Computed values

1. La4Ge2SSe (No. 74), Imma ordering, 46% unlike pairs: MACE-MPA-0 (machine-learned potential) formation enthalpy -1.5 eV atom⁻¹
2. Ba2SeH2 (No. 139), [100] axis strained uniaxially by +0.8%: DFT-PBEsol total energy per atom referenced to zero strain 0.280 meV atom⁻¹, axial stress under uniaxial loading (tensile positive) 0.562 GPa
3. wurtzite InAs (No. 186), shear strain of +2.25% between the [0001] and [1-100] directions: DFT-r2SCAN total energy per atom referenced to zero strain 1.042 meV atom⁻¹, shear stress 0.521 GPa
4. niobium titanium phosphide NbTi3P2 (No. 107): PET-OMat-S (machine-learned potential) minimum optical phonon frequency ω_min at the Γ point (imaginary modes negative) 132.5 cm-1
5. Fe13Ge3 (Pm-3m), -0.75% biaxial strain in the (001) plane: MACE-MPA-0 (machine-learned potential) total energy per atom referenced to zero strain 0.762 meV atom⁻¹, average in-plane stress (tensile positive) -1.338 GPa
6. PtVMoS6 (Cm), at 4 GPa: mBEEF mean density of states in a window of roughly ±0.2 eV centred on EF 0.320 states/eV per atom
7. Mn3Co4Sn2 (P-3m1): DFT-r2SCAN mean density of states in a window of roughly ±0.2 eV centred on EF 0.515 states/eV per atom, DOS spin polarization near EF -15.42 %, largest atomic spin magnetic moment 3.306 μB
8. palladium platinum silicide PdPtSi2 (No. 99), [100] axis strained uniaxially by -0.5%: DFT-r2SCAN lattice parameter c 4.954 Å, theoretical density 10.35 g/cm^3, average nearest-neighbor distance 2.433 Å, shortest Si–neighbor distance in the first coordination shell 2.429 Å, longest center-to-vertex distance in the Si coordination polyhedron 2.544 Å, ⟨ε⊥⟩ 0.182 %
9. rock-salt HgTe (Fm-3m), at 4 GPa: DFT-HSE06 calculated band gap 0.0 eV [experiment: HgTe (phase not stated) at ambient pressure: band gap = 0.0 eV (zero-gap material)]
10. CoIrGeSi3 (No. 160): DFT (LDA) (remark: doubtful: it includes the strain energy of another functional's geometry) formation enthalpy -0.4 eV atom⁻¹
11. palladium platinum germanide PdPtGe (No. 186): DFT-r2SCAN mean density of states in a window of roughly ±0.2 eV centred on EF 0.316 states/eV per atom
12. intermetallic AgAuNiSn (No. 156): DFT-PBEsol atomic volume 17 Å³ per atom
13. barium calcium manganese oxide BaCaMnO4 (No. 107), [001] axis strained uniaxially by +1%: DFT-r2SCAN atomic volume 13 Å³ per atom
14. Li2ReCl6 (P-31m): DFT-r2SCAN (remark: not the ground state) net spin moment 0.3 μB/atom
15. Al6GaP4As3 (R3m): DFT-PBEsol atomic volume 21 Å³ per atom
16. sodium selenide Na2Se (No. 224): AM05 atomic volume 41 Å³ per atom [experiment: Na2Se (Fm-3m): volume = 26.31 Å³/atom (diffraction)]